DFT results

| crystal | symmetry | case | method | remark | result | experiment |
|---|---|---|---|---|---|---|
| MnAuSe4 | #10 | - | r²SCAN | - | modulus of rigidity 22 GPa; tensile modulus 54 GPa | - |
| BaRuB | #129 | - | G₀W₀@r2SCAN | - | G0W0 quasiparticle lifetime of electrons 2 eV above the Fermi level 3.0 fs; single-shot GW inelastic MFP of excited electrons at 2 eV 1.05 nm; single-shot GW inelastic MFP of excited electrons at 5 eV 0.4 nm; G0W0 hole lifetime at 2 eV 2.9 fs; G0W0 hole inelastic mean free path at 2 eV 0.9 nm | - |
| La2PbSi2 | #65 | - | the bands' velocities (r2SCAN, with PBEsol's spin-orbit correction) | - | unscreened plasma frequency (r2SCAN, spin-orbit corrected where applicable) 3.44 eV | - |
| defect zinc blende Si3P4 | - | - | HSE06, on the structure from r2SCAN, of the electrons alone, at long wavelengths | - | optical birefringence from the HSE06 hybrid functional 0.000; index of refraction calculated with HSE06 3.276 | - |
| ThTe2I2 | #12 | - | rev-vdW-DF2 | - | net magnetic moment μ 0.0 Bohr magnetons per atom | - |
| Ni2TiSi | P63/mmc | (0001) surface, no spin | r²SCAN | - | surface energy σ 2.4 J/m² | - |
| CaGa2N2 | R-3m | - | r²SCAN | - | E_form -0.8 eV per atom | - |
| Ag2(NO3)Cl | #62 | - | BSE on r2SCAN | - | O K-edge linear dichroism 4.098 Mb; BSE depth of the lowest-energy O K-edge XAS peak below the CBM 3.0 eV | - |
| ScNbO4 | Cmmm | (100) surface | r²SCAN | - | VBM depth below vacuum 7.2 eV | - |
| BaPdPtSb2 | #139 | - | r²SCAN | - | cell volume per atom 25 Å3/atom | - |
| LiAsTeO6 | #163 | temperature: 300 | Boltzmann equation in PBEsol | - | PBEsol-BTE average phonon linewidth normalized by frequency at 300 K 11.54 % | - |
| SrAu2Al2 | #129 | (100) surface | r²SCAN | - | surface energy σ 1.0 J/m² | - |
| Ni2Te3O8 | C2/c | - | HSE | with a line 92% as strong at 511 cm⁻¹ | HSE06 frequency of the most intense IR mode 705 cm⁻¹ | - |
| Co2TiGe | #225 | - | GGA-PBEsol | - | mean spin polarisation of the phonon-limited current 100 %; maximum spin polarization of the phonon-limited current over all directions 100 %; magnitude of the average transport spin polarization (electron–phonon scattering only) 100 %; phonon contribution to the resistivity at T = 300 K along the best-conducting axis 42.03 uOhm cm | - |
| GaP | - | - | r²SCAN | - | cell volume per atom 20 Å3/atom | volume 20.24 Å³/atom (diffraction) |
| FeCo8 | #139 | - | r²SCAN | - | cell volume per atom 11 Å3/atom | - |
| Sr3AsP2 | #189 | - | HSE | - | net magnetic moment μ 0.0 Bohr magnetons per atom | - |
| CuPt-ordered GaAlAs2 | #160 | - | a calculation of effective masses (r2SCAN on HSE06's structure, without spin-orbit coupling) | - | abs(E_c↑ − E_c↓) 0.00 eV; vertical energy gap from the conduction band edge to the next band up 1.12 eV; minimum VB1–VB2 splitting over states near the VBM 0.00 eV; lowest hole effective mass in any crystal direction 0.38 mₑ; hole effective mass in the heaviest direction 0.61 mₑ; abs(E_v↑ − E_v↓) 0.00 eV | - |
| Cu2CdGeSeS3 | #8 | (001) surface | r²SCAN | may be polar | surface energy σ 1.0 J/m² | - |
| SrZnSe2 | #115 | - | r2SCAN+rVV10 | - | density 4.22 g/cm3; formation energy ΔE_cp relative to the most competing phases 327 meV atom⁻¹; atomization energy per atom 3.54 eV per atom | - |
| RuBe4 | #63 | - | r²SCAN | - | B_0 174 GPa | - |
| HoRh3Ge7 | #167 | - | r2SCAN, for the best-conducting or the mean polarisation | above a zero of ε1 at 0.33 eV that is too damped to count | lowest plasmon energy (best-conducting or mean polarization) 18.15 eV | - |
| kesterite-type Ag2ZnGeS4 | - | - | r²SCAN | - | k²_max (thickness-shear mode) 6.8 %; largest thin-film transverse piezoelectric coefficient e31,f 0.41 C/m²; maximum piezoelectric energy-harvesting FOM (e31,f)²/(ε_0ε_r) 2.0 GPa | - |
| Sr2Ca3Bi4 | #14 | (11-3) surface | r2SCAN+rVV10 | - | surface energy σ 0.7 J/m² | - |
| Sc2Fe3Co | R-3m | - | r²SCAN | - | modulus of rigidity 76 GPa; tensile modulus 189 GPa | - |
| ZnAl2Se2S2 | #5 | - | r2SCAN+rVV10 | - | density 3.66 g/cm3; formation energy ΔE_cp relative to the most competing phases 18 meV atom⁻¹; atomization energy per atom 4.04 eV per atom | - |
| Sr3CaO4 | #221 | - | r²SCAN | - | B_0 98 GPa | - |
| FeCoAl | #156 | - | r2SCAN+DMFT at 600 K with a fixed double counting, paramagnetic, with an assumed rate for phonons | - | paramagnetic ρ_DMFT(600 K) 243 uOhm cm; Seebeck coefficient S of the paramagnetic phase at T = 600 K from DMFT -16 uV/K | - |
| fcc In | - | (311) surface | r2SCAN+rVV10 | - | vacuum work function 4.0 eV | In (I4/mmm): work function 4.09 eV (polycrystal, photoelectric effect) |
| Al5As3Se3 | #25 | - | r2SCAN+rVV10 | - | E_form -0.8 eV per atom | - |
| CdAl4Sb4S | I-4 | temperature: 300 | r²SCAN | - | maximum directional lattice thermal conductivity at 300 K from the Boltzmann transport equation with r2SCAN 7.11 W/mK; average lattice thermal conductivity κ_L at 300 K without isotope scattering (Boltzmann transport equation, r2SCAN) 6.85 W/mK; 4ph scattering rate Γ_4ph normalised by the total rate for heat-carrying modes at 300 K (BTE with r2SCAN force constants) 10.0 %; mean free path above which phonons carry half of the heat at 300 K (Boltzmann transport, r²SCAN) 426.2 nm; BTE-calculated LTC along the a axis at 300 K using r2SCAN 7.11 W/mK; BTE-calculated b-direction phonon thermal conductivity κ_ph at 300 K in r2SCAN 7.11 W/mK | - |
| FeV2O6 | #15 | - | r2SCAN+U | - | density 3.43 g/cm3; formation energy ΔE_cp relative to the most competing phases 15 meV atom⁻¹ | - |